formula  space group  functional  average volume per atom [Å³ per atom]  experimental value
lithium hexafluoroaluminate (Li3AlF6)  P21/c  r2SCAN0  8.9  -
alpha-magnesium sulfate  -  r2SCAN+rVV10  10.8  volume 10.96 Å³/atom (4 K, diffraction)
Y2In3N5  P2/m  r2SCAN meta-GGA  15.2  -
GeMoSe5  P-1  r2SCAN+rVV10  26.3  -